At the GGA-PBEsol level, Zr6AlSb [C2/m] (+1% biaxial strain in the (001) plane) shows a lattice constant a of 10.31 Å, a lattice constant b of 4.272 Å, a lattice constant c of 8.513 Å, a density of 6.798 g/cm³, a mean distance to the nearest neighbour of 2.998 Å and a shortest distance from Sb to its first shell of neighbours of 3.083 Å.
According to GGA-PBE, CsRbF2 [P4/mmm] has a lattice constant a of 4.209 Å, a lattice constant c of 5.943 Å, a density of 4.043 g/cm³ and a mean distance to the nearest neighbour of 2.972 Å.
Experiment gives AgGaS2 (I-42d) a = 5.753, c = 10.28 Å (chalcopyrite) and a density of 4.72 g/cm³ (chalcopyrite, X-ray). At the GGA-PBEsol level, chalcopyrite silver thiogallate shows a lattice constant a of 5.668 Å, a lattice constant c of 10.57 Å, a density of 4.727 g/cm³ and a mean distance to the nearest neighbour of 2.356 Å.
In the lab, YTaO4 (M' monoclinic, P2/c) shows a density of 7.55 g/cm³ (lightly doped phosphor). In the lab, YTaO4 (P2/c) shows a = 5.109, c = 5.296 Å (powder, synchrotron X-ray diffraction, on the paper's own axes). According to GGA-PBEsol, M'-yttrium tantalate (-0.75% biaxial strain in the (001) plane) has a lattice constant a of 5.066 Å, a lattice constant b of 5.382 Å, a lattice constant c of 5.313 Å, a density of 7.706 g/cm³, a mean distance to the nearest neighbour of 1.975 Å and a shortest distance from Ta to its first shell of neighbours of 1.872 Å.
At the LDA level, hafnium germanate [Cmmm, no. 65] shows a lattice constant a of 6.454 Å, a lattice constant b of 6.576 Å, a lattice constant c of 3.023 Å, a density of 8.157 g/cm³, a mean distance to the nearest neighbour of 1.922 Å and a shortest distance from O to its first shell of neighbours of 1.874 Å.
At the GGA-PBE level, MgLaLuO4 [I4mm] shows a lattice constant a of 3.857 Å, a lattice constant c of 12.12 Å, a density of 7.411 g/cm³ and a mean distance to the nearest neighbour of 2.065 Å.
Experiment gives KAu5 (P6/mmm) a = 5.663, c = 4.483 Å (diffraction). According to r²SCAN, KAu5 [P6/mmm] has a lattice constant a of 5.739 Å, a density of 13.22 g/cm³ and a mean distance to the nearest neighbour of 2.883 Å.
In the lab, Ba2ZnO3 (C2/c) shows a = 5.833, b = 11.376, c = 12.585 Å (cell quoted from Z. Anorg. Allg. Chem. 612, on the paper's own axes). According to GGA-PBEsol, Ba$_2$ZnO$_3$ [C2/c, no. 15] has a lattice constant a of 5.812 Å, a lattice constant b of 11.29 Å, a lattice constant c of 12.46 Å, a density of 6.316 g/cm³, a mean distance to the nearest neighbour of 2.197 Å and a β of the conventional cell of 93.50 °.
At the GGA-PBEsol level, ordered Ge$_{0.25}$Si$_{0.75}$O$_2$ [C2, no. 5] (-2.25% biaxial strain in the (001) plane) shows a lattice constant a of 6.947 Å, a lattice constant b of 6.944 Å, a lattice constant c of 6.990 Å, a density of 2.806 g/cm³, a mean distance to the nearest neighbour of 1.634 Å and a shortest distance from O to its first shell of neighbours of 1.620 Å.
Measurements on ThSi (Pnma) find a = 7.88, b = 4.15, c = 5.89 Å (diffraction, on the paper's own axes) and a density of 9.03 g/cm³ (B27, calculated from lattice constants, X-ray). At the r²SCAN level, FeB-type thorium monosilicide shows a lattice constant a of 7.959 Å, a lattice constant b of 4.143 Å, a lattice constant c of 5.920 Å, a density of 8.851 g/cm³, a mean distance to the nearest neighbour of 2.840 Å and a shortest distance from Th to another atom of 3.057 Å.
Measurements on unstrained CuTaN2 (R-3m) find a = 3.136, c = 17.438 Å (powder). At the r²SCAN level, delafossite CuTaN2 [R-3m] (-1.6% biaxial strain in the (10-10) plane) shows a lattice constant a of 3.153 Å, a lattice constant c of 17.16 Å, a density of 9.312 g/cm³, a mean distance to the nearest neighbour of 1.885 Å, a shortest distance from Ta to its first shell of neighbours of 2.080 Å and a longest distance from Ta to its first shell of neighbours of 2.098 Å.
In the lab, unstrained BaCd2P2 (P-3m1) shows a = 4.402 Å (powder, Guinier X-ray diffraction). At the GGA-PBE level, BaCd2P2 [P-3m1] (-0.5% biaxial strain in the (11-20) plane) shows a lattice constant a of 4.438 Å, a lattice constant c of 7.563 Å, a density of 5.439 g/cm³, a mean distance to the nearest neighbour of 2.793 Å, a shortest distance from Ba to its first shell of neighbours of 3.248 Å and a longest distance from Ba to its first shell of neighbours of 3.258 Å.
According to rVV10, CuH$_4$CoO$_4$ [P$\bar{1}$, no. 2] has a lattice constant a of 3.302 Å, a lattice constant b of 4.613 Å, a lattice constant c of 5.499 Å, a density of 3.817 g/cm³ and a mean distance to the nearest neighbour of 1.188 Å.
At the GGA-PBEsol level, InGaSb2 [P3m1] (+2% biaxial strain in the (0001) plane) shows a lattice constant a of 4.531 Å, a lattice constant c of 7.262 Å, a density of 5.504 g/cm³, a mean distance to the nearest neighbour of 2.714 Å, a shortest distance from In to its first shell of neighbours of 2.796 Å and a longest distance from In to its first shell of neighbours of 2.821 Å.
According to GGA-PBEsol, MnCoPt$_6$ [P4mm, no. 99] has a lattice constant a of 3.851 Å, a lattice constant c of 7.714 Å, a density of 18.64 g/cm³, a mean distance to the nearest neighbour of 2.705 Å, a shortest distance from Co to its first shell of neighbours of 2.691 Å and a longest distance from Co to its first shell of neighbours of 2.729 Å.
According to GGA-PBE, HfSnS$_4$ [Cmmm, no. 65] (at 1 GPa) has a lattice constant a of 8.519 Å, a lattice constant b of 8.658 Å, a lattice constant c of 3.753 Å, a density of 5.104 g/cm³, a mean distance to the nearest neighbour of 2.516 Å and a shortest distance from Sn to its first shell of neighbours of 2.525 Å.
At the PBE+D3(BJ) level, ordered Ge$_{0.5}$Si$_{0.5}$N [R3m, no. 160] (-1% biaxial strain in the (0001) plane) shows a lattice constant a of 2.915 Å, a lattice constant c of 21.01 Å, a density of 4.146 g/cm³, a mean distance to the nearest neighbour of 1.813 Å, a shortest distance from Ge to its first shell of neighbours of 2.000 Å and a longest distance from Ge to its first shell of neighbours of 2.000 Å.
According to r²SCAN, Hf2Ti3N5 [Immm] (+1.6% biaxial strain in the (001) plane) has a lattice constant a of 3.139 Å, a lattice constant b of 4.442 Å, a lattice constant c of 15.26 Å, a density of 8.909 g/cm³, a mean distance to the nearest neighbour of 2.164 Å and a shortest distance from Hf to its first shell of neighbours of 2.179 Å.
According to PBE+U, MgCo3Ti4O12 [Im-3] has a lattice constant a of 7.465 Å.
According to GGA-PBE, ScCdInO4 [Imma] (+3% uniaxial strain along [100]) has a lattice constant a of 6.668 Å, a lattice constant b of 6.535 Å, a lattice constant c of 9.084 Å, a density of 5.641 g/cm³, a mean distance to the nearest neighbour of 2.173 Å and a shortest distance from In to its first shell of neighbours of 2.211 Å.
At the GGA-PBE level, BaAl$_2$ZrSe$_6$ [I$\bar{4}$2m, no. 121] shows a lattice constant a of 6.788 Å, a lattice constant c of 10.35 Å, a density of 5.265 g/cm³ and a mean distance to the nearest neighbour of 2.654 Å.
According to PBE+D3(BJ), AuGaSTe [R3m, no. 160] (at 1.5 GPa) has a lattice constant a of 4.164 Å, a lattice constant c of 19.83 Å, a density of 7.133 g/cm³, a mean distance to the nearest neighbour of 2.392 Å, a shortest distance from Ga to its first shell of neighbours of 2.235 Å and a longest distance from Ga to its first shell of neighbours of 2.235 Å.
According to GGA-PBE, ordered Hf$_{0.25}$Zr$_{0.25}$Ti$_{0.5}$O$_2$ [Pm, no. 6] has a lattice constant a of 5.352 Å, a lattice constant b of 3.439 Å, a lattice constant c of 7.429 Å, a density of 6.160 g/cm³, a mean distance to the nearest neighbour of 1.981 Å and a β of the conventional cell of 103.3 °.
According to GGA-PBEsol, a sheet of Sb4S3SeTe2 (-1.2% uniaxial strain in its plane, at right angles to a shortest lattice vector) has a lattice constant a of 4.028 Å, a lattice constant b of 6.857 Å, a mean distance to the nearest neighbour of 2.760 Å, a height between the outermost atoms of 6.974 Å, a shortest distance from S to its first shell of neighbours of 2.646 Å and a longest distance from S to its first shell of neighbours of 2.999 Å.